At the DFT-PBEsol level, cristobalite-type BPO₄ ((001) in-plane biaxial strain of -0.8%) shows an a-axis length of 4.350 angstrom, a unit-cell edge length c of 6.703 angstrom, a volumetric mass density of 2.770 g/cm3, a mean nearest-neighbour distance of 1.477 angstrom, a shortest center-to-vertex distance in the B coordination polyhedron of 1.465 angstrom and a distance from B to its farthest first-shell neighbor of 1.465 angstrom. In experiments on unstrained BPO4 (high-cristobalite type, I-4), the density is 2.76 g/cm³ (flotation). In experiments on unstrained BPO4 (tetragonal, ordered low-cristobalite superstructure, I-4), a = 4.34, c = 6.65 Å (293 K, powder X-ray diffraction with LaB6 standard). At the SevenNet-l3i5 (machine-learned potential) level, ZrN [P6₃/mmc, hexagonal] (uniaxial [0001] strain of +0.5%) shows a lowest ω_opt(Γ) (< 0 if imaginary) of 167.8 1/cm.